Measurements on LiTaO3 (R3c) find a volume of 10.57 Å³/atom (293 K, diffraction). MACE-MPA-0+D3(BJ) (machine-learned potential) gives ilmenite-type lithium metatantalate a volume of 11.2 Å³/atom.
Experimentally, Pd (Fm-3m) has a volume of 14.75 Å³/atom (diffraction). GGA-PBE predicts that palladium (Pd) (#225) has a volume of 15.3 Å³/atom.
GGA-PBEsol predicts that Ta2NbSi6 (#21) has a volume of 14.3 Å³/atom.
Measurements on Sb2SeTe2 (R-3m) find a volume of 30.32 Å³/atom (302 K, diffraction). rev-vdW-DF2 predicts that Sb2SeTe2 (#160) has a volume of 30.7 Å³/atom.